When Ge3Sn2SiN8 [Pm] is calculated with HSE06@PBE, the theoretical largest energy gap near the Fermi level is 2.791 eV and the theoretical gap between the highest occupied and lowest unoccupied levels is 2.791 eV.
Experiment gives YTaO4 (P2/c) an optical gap of 5.1 eV (at an unstated temperature, from absorption and luminescence, on a powder). We ran HSE06 on M'-type yttrium tantalate and found that its theoretical largest energy gap near the Fermi level is 5.660 eV and its theoretical gap between the highest occupied and lowest unoccupied levels is 5.660 eV.
When AlIn2ScN4 [R3m] is calculated with PBEsol, the theoretical largest energy gap near the Fermi level is 1.553 eV and the theoretical gap between the highest occupied and lowest unoccupied levels is 1.553 eV.
We ran r²SCAN on phosphorus replacing selenium (site 4 of 5) in Cd8Se7Te [Pm] (1 in 14) and found that its theoretical largest energy gap near the Fermi level is 0.886 eV and its theoretical gap between the highest occupied and lowest unoccupied levels is 0.000 eV.
We ran rVV10 on a neutral selenium monovacancy (site 2 of 3) in GaInSeTe [P3m1] (36-atom cell) and found that its theoretical largest energy gap near the Fermi level is 0.231 eV and its theoretical gap between the highest occupied and lowest unoccupied levels is 0.231 eV.
In experiments on undoped CdSnO3 (ilmenite, R-3), the band gap is 3.07 eV. When a neutral C interstitial in ilmenite CdSnO3 [R-3] (40-atom cell) is calculated with DD-PBE0, the theoretical largest energy gap near the Fermi level is 2.445 eV and the theoretical gap between the highest occupied and lowest unoccupied levels is 1.040 eV.
In the lab, undoped SiO2 (quartz, P3121) shows a band gap of 9.0 eV (approximate). We ran DD-PBE0 on sulfur replacing oxygen (site 1 of 3) in silica [Ama2] (1 in 32) and found that its theoretical largest energy gap near the Fermi level is 8.885 eV and its theoretical gap between the highest occupied and lowest unoccupied levels is 8.885 eV.
Experimentally, undoped LiO (P63/mmc) has an optical gap of 3.0 eV (powder, 295 K, UV/Vis diffuse reflectance). When tungsten replacing lithium (site 1 of 2) in hexagonal lithium peroxide [P63/mmc] (6.25% W) is calculated with PBEsol, the theoretical largest energy gap near the Fermi level is 2.326 eV and the theoretical gap between the highest occupied and lowest unoccupied levels is 0.000 eV.
When KNaSn2Cl6 [R3] is calculated with PBEsol, the theoretical largest energy gap near the Fermi level is 2.542 eV and the theoretical gap between the highest occupied and lowest unoccupied levels is 2.542 eV.
When a neutral oxygen monovacancy (site 4 of 5) in OsBa2HO6 [Cm] (30-atom cell) is calculated with mTASK (remark: not the ground state), the theoretical largest energy gap near the Fermi level is 0.700 eV and the theoretical gap between the highest occupied and lowest unoccupied levels is 0.373 eV.
When GaIn3Se4 [P-6m2] is calculated with HSE06+D3(BJ), the theoretical largest energy gap near the Fermi level is 1.226 eV and the theoretical gap between the highest occupied and lowest unoccupied levels is 1.226 eV.
We ran HSE06 on a neutral fluorine monovacancy in SnSrF6 [R-3] (32-atom cell) and found that its theoretical largest energy gap near the Fermi level is 3.881 eV, its theoretical gap between the highest occupied and lowest unoccupied levels is 1.972 eV and its total magnetic moment per cell is 1 Bohr magnetons.